Calculated properties

Fe2O3 (R-3c) / DFT (PBEsol) / volume per atom: 8 Å³/atom [experimental value: Fe2O3 (C2/c): volume 10.07 Å³/atom (293 K, diffraction)]
Zn2SSe (R3m), uniaxial strain ∥ [0001]: +1.6% / DFT (PBE) / volume per atom: 23 Å³/atom
CsRbSiBrI5 (Imm2) / r2SCAN meta-GGA / volume per atom: 41 Å³/atom
Mn4Ni3Pd (Im-3m), pressure: 12 GPa / CHGNet 0.3.0 (machine-learned potential) / volume per atom: 12 Å³/atom
NiFe (Pm-3m) / DFT (PBE) / volume per atom: 12 Å³/atom [experimental value: NiFe (P4/mmm): volume 11.49 Å³/atom (diffraction)]
Cu6SnMoS8 (Pm), (001) biaxial strain, ε = -0.5% / PET-MAD-S 1.6 (machine-learned potential) / volume per atom: 19 Å³/atom
TiO2 (P3221) / DFT (PBE) / volume per atom: 20 Å³/atom [experimental value: TiO2 (P42/mnm): volume 10.39 Å³/atom (diffraction)]
Ni3CuBi2 (P-6m2) / MACE-MPA-0 (machine-learned potential) / volume per atom: 16 Å³/atom
In3P2As (Cc) / GFN1-xTB (tight binding) / volume per atom: 27 Å³/atom
GeSc2SeTe3 (Imm2), (001) biaxial strain, ε = -1.2% / SevenNet-l3i5 (machine-learned potential) / volume per atom: 27 Å³/atom
Al3BN4 (P3m1), pressure: 4 GPa / PET-OMat-S (machine-learned potential) / volume per atom: 9 Å³/atom
WO3 (Pm-3m) / PET-MAD-S 1.6 (machine-learned potential) / volume per atom: 14 Å³/atom [experimental value: WO3 (P21/c): volume 13.22 Å³/atom (diffraction)]
Cd3SeTe2 (P3m1), pressure: 4.5 GPa / bond-order (force field) / volume per atom: 29 Å³/atom
MoReS3Se (P3m1), (0001) biaxial strain, ε = -3% / PBE+D3(BJ) / volume per atom: 17 Å³/atom
ZrNbN2 (P-1) / r2SCAN meta-GGA / volume per atom: 11 Å³/atom
TlNbCGe (R3m) / PET-MAD-S 1.6 (machine-learned potential) / volume per atom: 21 Å³/atom